Simulation summary

With r2SCAN+rVV10, we obtain for FeWO4Cl [Pmmn] (spins up-down-up-down) a net magnetic moment of 0.00 μB per atom.

Calculations on Ge9Si2C [P3m1] with MACE-MPA-0 (machine-learned potential) yield a lowest optical phonon at the zone centre (negative if imaginary) of 41.26 cm⁻¹.

Calculations on Co3Ni7 [Amm2, No. 38] (+2% uniaxial strain along [100]) with PET-OMat-S (machine-learned potential) yield a volume of 10.9 Å³ per atom.

Calculations on Ba5V5O14 [P-3m1, No. 164] (at 8 GPa) with r2SCAN yield a lattice constant a of 5.634 Å, a lattice constant c of 11.85 Å, a density of 5.941 g/cm³, a mean distance to the nearest neighbour of 2.014 Å, a shortest distance from V to its first shell of neighbours of 1.700 Å and a longest distance from V to its first shell of neighbours of 2.016 Å. Experimentally, Ba5V5O14 (P-3m1) at ambient pressure has a = 5.78, c = 11.897 Å (powder, Guinier XRD).